ordered Rb0.5K0.5CuC2 (P-4m2, #115) (1/1 SL) was studied in PBE0-1/3, where its theoretical energy gap equals 4.60 eV.
Within optB88-vdW, SnZr3 (P63/mmc, #194) (remark: doubtful: it includes the strain energy of another functional's geometry) is found to have a formation energy from the elements of -0.34 eV per atom.
Within r2SCAN+rVV10, CaTlSeBr (R3m) is found to have a harmonic mean of the directional hole effective masses of 0.551 mₑ.
Zr2Ti2IrCu (P4/mmm) (1 + 1 superlattice) was studied in HSE06, where its theoretical energy gap equals 0.00 eV.
Within PBEsol, AlMg4Y6Zn (P2/m, #10) (1/1 SL) is found to have a formation energy from the elements of -0.19 eV per atom.
Ir5Mn (Cmmm, #65) was studied in PBEsol, where its formation energy from the elements equals -0.10 eV per atom.
SbSnV2 (Pmma, #51) (2/2 SL) was studied in r²SCAN, where its average bond length from Sb to its 6 closest atoms equals 2.749 Å.
ordered Zr0.5Ti0.5O2 (Pmn21, #31) (2/2 SL) was studied in DD-r2SCANH, where its theoretical energy gap equals 4.76 eV. As measured, Zr0.5Ti0.5O2 (alloy, Pbcn) has a band gap of 3.65 eV (diffuse reflectance at room temperature).
Within HSE12s, GeSiY (P6/mmm, #191) (3/3 SL) (remark: doubtful) is found to have a near-Fermi-level density of states (DOS, window half-width ≈ 0.4 eV) of 0.466 states/eV per atom.
Cu2SnSTe2 (Imm2) was studied in r²SCAN, where its near-Fermi-level density of states (DOS, window half-width ≈ 0.4 eV) equals 0.238 states/eV per atom.
ordered Ba1.5Sr1.5SnO (R-3m, #166) (2/2 SL) was studied in r²SCAN, where its formation energy from the elements equals -1.66 eV per atom.
Within OFR2, GePdPt (P63mc, #186) is found to have a near-Fermi-level density of states (DOS, window half-width ≈ 0.4 eV) of 0.334 states/eV per atom.
Within EAM (force field), Ag5Au5Pt2 (Pmmm, #47) (1/1 SL) is found to have a Hill shear modulus of 36.96 GPa, a polycrystalline Young's modulus (Hill) of 102.6 GPa, an isotropic Poisson ratio (VRH) of 0.388, a polycrystalline P-wave velocity of 3.525 km/s, a transverse elastic wave velocity in the polycrystal of 1.511 km/s and a Debye temperature (elastic) of 200.2 K.
Within PET-OMat-S (machine-learned potential), Bi2SrZn2 (I4/mmm, #139) is found to have a Hill shear modulus of 11.74 GPa, a polycrystalline Young's modulus (Hill) of 32.31 GPa, an elastic constant C11 of 57.43 GPa, an elastic constant C12 of 48.22 GPa, an elastic constant C13 of 30.36 GPa and an elastic constant C33 of 61.54 GPa.
Within HSE06, Au2InSn (P-6m2, #187) (3/3 SL) is found to have a near-Fermi-level density of states (DOS, window half-width ≈ 0.4 eV) of 0.310 states/eV per atom.
AuTa3 (P4/mmm, #123) was studied in r²SCAN, where its near-Fermi-level density of states (DOS, window half-width ≈ 0.4 eV) equals 0.847 states/eV per atom.